Computed values

DFT-PBEsol run on MoNbN₂ (R-3m) finished: volume = 10.2 Å³/atom
DFT-PBEsol run on Na2ZnSnSe4 (Fmm2) finished: volume = 23.2 Å³/atom
r²SCAN+D3(BJ) run on SnNbHfS₆ (P-31m) finished: volume = 21.5 Å³/atom
r²SCAN+D3(BJ) run on Te₂I (ditellurium iodide) (C2/m) finished: volume = 38.7 Å³/atom; vs measured: Te2I (Pnma): volume 35.98 Å³/atom (diffraction)
SevenNet-0 (machine-learned potential) run on AlCu₃Ag₄ (I4/mmm), uniaxially strained by +2.4% along [001] finished: volume = 15.4 Å³/atom
DFT (r2SCAN) run on Pb₂GeS₄ (P2₁/m) finished: volume = 25.4 Å³/atom; vs measured: Pb2GeS4 (P21/c): volume 25.22 Å³/atom (diffraction)
HSE06+D3 run on ZrSe₂O₆ (P-3m1) (remark: doubtful: it relaxed to a cell whose proportions differ from the given one's by over 8%) finished: volume = 17.1 Å³/atom
MACE-MPA-0 (machine-learned potential) run on CuKRb₂Cs₂Sb₂ (R-3m) finished: volume = 41.6 Å³/atom